Calculated properties

We ran r2SCAN on Hf5ZrCN5 (Cm, no. 8) ([001] axis strained uniaxially by -2.4%) and found that its lattice constant a is 16.84 Å, its lattice constant b is 3.237 Å, its lattice constant c is 5.451 Å, its density is 12.62 g/cm³, its mean distance to the nearest neighbour is 2.237 Å and its shortest distance from Hf to its first shell of neighbours is 2.213 Å.
We ran SevenNet-0 (machine-learned potential) on Pb2ZrTiO6 (P4/mmm, no. 123) and found that its lowest optical phonon at the zone centre (negative if imaginary) is -223.7 cm⁻¹.
When W4GaAlC2 (P-6m2) (-1% uniaxial strain along [0001]) is calculated with PBEsol, the mean transverse strain is 0.432 %.
When Cu2CdSnO4 (C2/m, no. 12) (+1.5% (001) biaxial strain) is calculated with r2SCAN, the theoretical band gap is 0.32 eV.
We ran PET-OMAD-S (machine-learned potential) on Sn3N4 (P31c) and found that its elastic constant C44 is 47.24 GPa, its Poisson's ratio (Hill average) is 0.336, its Vickers hardness (empirical estimate) is 7.061 GPa, its longitudinal speed of sound in a polycrystal is 5.720 km/s, its transverse speed of sound in a polycrystal is 2.844 km/s and its elastic Debye temperature is 370.2 K. As measured, Sn3N4 (Fd-3m) has a Vickers hardness of 11 GPa (load 1 N).
We ran PET-OMAD-S (machine-learned potential) on Ba2Hf2P3Cl3 (P-6m2, no. 187) and found that its bulk modulus is 32 GPa.
We ran PET-OMat-S (machine-learned potential) on CoMgCr4O8 (F-43m, no. 216) (remark: not the ground state) and found that its lowest optical phonon at the zone centre (negative if imaginary) is 199.6 cm⁻¹.
When GaAlPAs (Pmm2, no. 25) ([010] axis strained uniaxially by -2.4%) is calculated with PBE0@PBE, the theoretical smallest direct gap is 2.576 eV.
We ran r2SCAN on YSc2Ga3N6 (Cm, no. 8) and found that its theoretical smallest direct gap is 1.938 eV.
We ran optB88-vdW on NbPI (P-6m2, no. 187) and found that its theoretical band gap is 0.00 eV.
We ran PBEsol on Ba3RhVO7 (I4mm, no. 107) and found that its net magnetic moment is 0.02 μB per atom.
We ran PBE on ErCo12B6 (R-3m, no. 166) and found that its lattice constant a is 9.370 Å and its lattice constant c is 7.385 Å. Experimentally, ErCo12B6 (R-3m) has a = 9.438, c = 7.431 Å (SrNi12B6 type, 298 K).